{"formula": "Lu2(CN2)3", "sg": "C2/m", "expt.": "Lu2(CN2)3 (R32): volume 15.16 Å³/atom (293 K, diffraction)", "xc": "rev-vdW-DF2", "volume [Å³ per atom]": 15.3}